## CoS in F-43m
r²SCAN results
volume: 15 Å³ per atom
experiment: CoS (P63/mmc): volume = 12.66 Å³/atom (diffraction)

## ZnHfN2 in I41/amd
SCAN+rVV10 results
volume: 11 Å³ per atom

## magnesium orthogermanate in #227, +1.5% uniaxial strain along [001]
r²SCAN results
volume: 10 Å³ per atom
experiment: unstrained Mg2GeO4 (Fd-3m): volume = 10.01 Å³/atom (diffraction)

## Cs2KInBr4 in #10, at 6 GPa
GGA-PBEsol results
volume: 31 Å³ per atom